Calculated properties

[r2SCAN meta-GGA] AlCuOS (P21/c): heat of formation = -1.7 eV/atom
[r2SCAN meta-GGA] Zn3Zr4(11-20) surface (P6/mmm): surface energy γ = 1.8 J/m2
[r2SCAN meta-GGA] Al40Ni16Ho8C (Fmmm), no spin: V/N = 16 Å^3/atom
[r2SCAN meta-GGA] AuSi (Pnma): modulus of rigidity = 15 GPa, elastic modulus = 43 GPa
[RPBE] InCa2N (Cmcm): RPBE adsorption energy of N = 0.43 eV
[PET-MAD, on structures that it relaxed and DFT didn't] Ta3Mg5N8(01-12) surface (R-3m) (remark: on the Mg3TaN4 side of (01−12), next to N and Ta): MLIP activation barrier E_a for H2 dissociation from the gas phase at MLIP-optimized geometries = 0.382 eV, E_TS for H2 dissociation (relaxed and evaluated with an ML potential) = 0.38 eV, co-adsorption energy of neighbouring H2 fragments from a machine-learning interatomic potential at its own optimised geometries = -0.30 eV
[r2SCAN meta-GGA] γ-lead orthovanadate: heat of formation = -2.1 eV/atom [lab value: Pb3V2O8 (P21/c): formation enthalpy -2374 kJ/mol (298 K)]
[DD-r2SCANH with spin-orbit coupling] ZnCd2Se3 (Cc): computed electronic band gap = 1.9 eV [lab value: ZnCd2Se3 (alloy, P63mc): band gap 1.99 eV (295 K, photoluminescence)]
[r2SCAN+rVV10] ZnMg2As2 (P3m1): hydrogenic donor ionization energy E_D = 5.9 meV, donor Bohr radius = 49.2 Å, effective static dielectric constant seen by a point charge = 24.3
[r2SCAN meta-GGA] GaPtLaH2 (P63/mmc): net magnetization = 0.0 μB/atom
[HSE06, as a correction to r2SCAN+U+rVV10] WNiCa2O6(010) surface (P21/c) (remark: about 1.5 eV less on a face of like energy): HSE06 depth of the valence band maximum below the vacuum level = 7.45 eV, electron affinity χ of the lowest-energy surface calculated with HSE06 = 3.19 eV
[r2SCAN meta-GGA] NiCr3 (Cmmm): heat of formation = 0.1 eV/atom
[r2SCAN meta-GGA] In7Te10 (R32): net magnetization = 0.0 μB/atom
[r2SCAN+U] V4Mn3GdO12 (Im-3): computed electronic band gap = 0.5 eV
[r2SCAN+rVV10] Sc2MgTe4 (R-3m): heat of formation = -1.3 eV/atom
[r2SCAN+rVV10] BiGdSrBaO6 (P21): heat of formation = -2.7 eV/atom
[r2SCANh] Ag8GeAs7Se16 (P-1): V/N = 22 Å^3/atom
[r2SCAN meta-GGA] TlPdEr (P-62m): heat of formation = -0.7 eV/atom
[r2SCAN meta-GGA] InAg14Li (Amm2): modulus of rigidity = 29 GPa, elastic modulus = 78 GPa
[r2SCAN+rVV10] double perovskite MoMgBa2O6: computed electronic band gap = 2.5 eV [lab value: band gap 2.7 eV (powder, diffuse reflectance)]
[r2SCAN meta-GGA] Sr3Al2O6 (R-3): modulus of rigidity = 52 GPa, elastic modulus = 134 GPa
[r2SCAN+rVV10] In2PdSr (Cmcm): compression modulus = 56 GPa
[the study of adsorption in HSE06+D4 (starting from r2SCAN's structures)] AgGeSiP3(010) surface (Cc): energy change on oxygen adsorption using the HSE06 hybrid functional with Grimme's D4 dispersion = 0.03 eV, energy change on sulfur adsorption using the HSE06 hybrid functional with Grimme's D4 dispersion = -0.38 eV, HSE06+D4 adsorption energy difference (O minus S) = 0.41 eV
[r2SCAN+rVV10] Ni2Te4Br (C2/m): computed electronic band gap = 0.0 eV
[r2SCAN meta-GGA] Al11InMg17 (Cm): compression modulus = 53 GPa
[DD-r2SCANH with spin-orbit coupling] SnMgP2 (I-42d): lowest direct band-to-band transition energy minus band gap in DD-r2SCANH = 0.00 eV
[r2SCAN meta-GGA] SmCu4P2 (P42/mnm): density = 7.71 g cm⁻³, decomposition energy ΔE_d (compound minus competing phases) = -7 meV/atom, D(E_F) = 0.26 per eV per atom
[r2SCAN+rVV10] InZnCsSe3(130) surface (Cmcm) (remark: perhaps lowered by a distortion): surface energy γ = 0.3 J/m2
[r2SCAN meta-GGA] Pt13Fe3 (Amm2): V/N = 15 Å^3/atom
[r2SCAN meta-GGA] AlCd2AgO4(101) surface (I-42m) (remark: may be polar): surface energy γ = 1.2 J/m2
[HSE06 hybrid DFT] GaCdAgTe3 (C2221): computed smallest valence-to-conduction band separation at the same k-point = 1.28 eV, computed energy gap including spin-orbit interaction = 1.03 eV
[HSE06 hybrid DFT] BiScSe3 (Pnma): computed electronic band gap = 1.8 eV